{"formula": "WCo2Al", "sg": "P4/mmm", "xc": "DFT (PBEsol)", "theoretical density [g/cm3]": 11.44, "mean nearest-neighbour distance [Å]": 2.475, "unit cell dimension a [Å]": 2.700, "cell length c [Å]": 6.548, "⟨d⟩ from the W site to its 12 NNs [Å]": 2.633}
{"formula": "C49 TiSi2", "sg": "Cmcm", "xc": "DFT (PBEsol)", "theoretical density [g/cm3]": 4.139, "mean nearest-neighbour distance [Å]": 2.486, "unit cell dimension a [Å]": 3.518, "lattice constant b [Å]": 13.35, "cell length c [Å]": 3.556, "minimum distance from Ti to any other atom [Å]": 2.564, "experimental value": "density 3.85 g/cm³ (C49, X-ray); TiSi2 (Cmcm): a = 3.55, b = 13.49, c = 3.55 Å (film, X-ray diffraction, on the paper's own axes)"}
{"formula": "Pd", "sg": "Fm-3m", "case": "+1.5% biaxial strain in the (001) plane", "xc": "DFT (PBEsol)", "theoretical density [g/cm3]": 12.07, "mean nearest-neighbour distance [Å]": 2.730, "minimum first-shell distance around Pd [Å]": 2.730, "longest Pd bond length in the first coordination shell [Å]": 2.781, "lattice strain Δd/d_0 of the (001) planes [%]": -2.251, "experimental value": "unstrained Pd (cubic, Fm-3m): density 12 g/cm³ (293 K)"}
{"formula": "Cs2PdC2", "sg": "P-3m1", "xc": "DFT (PBEsol)", "theoretical density [g/cm3]": 4.639, "mean nearest-neighbour distance [Å]": 2.216, "unit cell dimension a [Å]": 5.589, "cell length c [Å]": 5.243, "⟨d⟩ from the Cs site to its 12 NNs [Å]": 3.631, "experimental value": "a = 5.633 Å (X-ray powder diffraction)"}
{"formula": "IrCu", "sg": "P4/mmm", "xc": "DFT (PBEsol)", "theoretical density [g/cm3]": 16.52, "mean nearest-neighbour distance [Å]": 2.617, "unit cell dimension a [Å]": 2.656, "cell length c [Å]": 3.646, "⟨d⟩ from the Ir site to its 12 NNs [Å]": 2.630}
{"formula": "antifluorite Na2S", "case": "(001) in-plane biaxial strain of -2%", "xc": "DFT (PBEsol)", "theoretical density [g/cm3]": 1.944, "mean nearest-neighbour distance [Å]": 2.788, "minimum first-shell distance around S [Å]": 2.788, "longest S bond length in the first coordination shell [Å]": 2.788, "lattice strain Δd/d_0 of the (001) planes [%]": 1.251, "experimental value": "unstrained Na2S (C1, Fm-3m): density 1.856 g/cm³"}
{"formula": "wurtzite ZnO", "sg": "P63mc", "xc": "DFT (PBEsol)", "theoretical density [g/cm3]": 5.698, "mean nearest-neighbour distance [Å]": 1.973, "unit cell dimension a [Å]": 3.238, "cell length c [Å]": 5.225, "⟨d⟩ from the Zn site to its 4 NNs [Å]": 1.975, "experimental value": "density 5.675 g/cm³ (wurtzite, 298 K, X-ray), a = 3.249, c = 5.207 Å (wurtzite, 300 K)"}
{"formula": "WTaC2", "sg": "Pmm2", "xc": "DFT (PBEsol)", "theoretical density [g/cm3]": 14.98, "mean nearest-neighbour distance [Å]": 2.203, "unit cell dimension a [Å]": 2.845, "lattice constant b [Å]": 2.960, "cell length c [Å]": 5.119, "⟨d⟩ from the Ta site to its 6 NNs [Å]": 2.244}
{"formula": "YTe", "sg": "P-6m2", "xc": "DFT (PBEsol)", "theoretical density [g/cm3]": 6.349, "mean nearest-neighbour distance [Å]": 3.074, "unit cell dimension a [Å]": 4.043, "cell length c [Å]": 4.000, "⟨d⟩ from the Y site to its 6 NNs [Å]": 3.074}
{"formula": "rock-salt YS", "sg": "Fm-3m", "xc": "DFT (PBEsol)", "theoretical density [g/cm3]": 4.937, "mean nearest-neighbour distance [Å]": 2.730, "unit cell dimension a [Å]": 5.460, "⟨d⟩ from the S site to its 6 NNs [Å]": 2.730, "experimental value": "density 4.95 g/cm³ (cubic, theoretical density), a = 5.496 Å (cubic)"}
{"formula": "SiC7", "sg": "P-43m", "xc": "DFT (PBEsol)", "theoretical density [g/cm3]": 3.417, "mean nearest-neighbour distance [Å]": 1.626, "unit cell dimension a [Å]": 3.792, "average distance between Si and its 4 nearest neighbours [Å]": 1.758, "average distance between C and its 4 nearest neighbours [Å]": 1.628}
{"formula": "KTcS4", "sg": "I41/a", "xc": "r2SCAN meta-GGA", "theoretical density [g/cm3]": 2.540, "mean nearest-neighbour distance [Å]": 2.322, "unit cell dimension a [Å]": 6.400, "cell length c [Å]": 16.94, "average first-shell bond length around the S site [Å]": 2.128}
{"formula": "Zn2SeO", "sg": "P-4m2", "xc": "DFT (PBEsol)", "theoretical density [g/cm3]": 5.695, "mean nearest-neighbour distance [Å]": 2.134, "average distance between Se and its 4 nearest neighbours [Å]": 2.388, "average distance between O and its 4 nearest neighbours [Å]": 2.049}
{"formula": "rocksalt BaSe", "case": "(001) in-plane biaxial strain of -2%", "xc": "DFT (PBEsol)", "theoretical density [g/cm3]": 5.273, "mean nearest-neighbour distance [Å]": 3.213, "minimum first-shell distance around Se [Å]": 3.213, "longest Se bond length in the first coordination shell [Å]": 3.298, "lattice strain Δd/d_0 of the (001) planes [%]": 0.594, "experimental value": "unstrained BaSe (B1, Fm-3m): density 5.02 g/cm³"}
{"formula": "cubic Na3SbSe4", "case": "(001) in-plane biaxial strain of +1%", "xc": "r2SCAN meta-GGA", "theoretical density [g/cm3]": 3.968, "mean nearest-neighbour distance [Å]": 2.715, "minimum first-shell distance around Sb [Å]": 2.494, "longest Sb bond length in the first coordination shell [Å]": 2.494}
{"formula": "SrRh2P2", "sg": "I4/mmm", "xc": "DFT (PBEsol)", "theoretical density [g/cm3]": 6.617, "mean nearest-neighbour distance [Å]": 2.514, "unit cell dimension a [Å]": 3.908, "cell length c [Å]": 11.68, "⟨d⟩ from the Sr site to its 20 NNs [Å]": 3.470, "experimental value": "a = 3.937, c = 11.715 Å (single crystal, 297.9 K, single-crystal X-ray diffraction)"}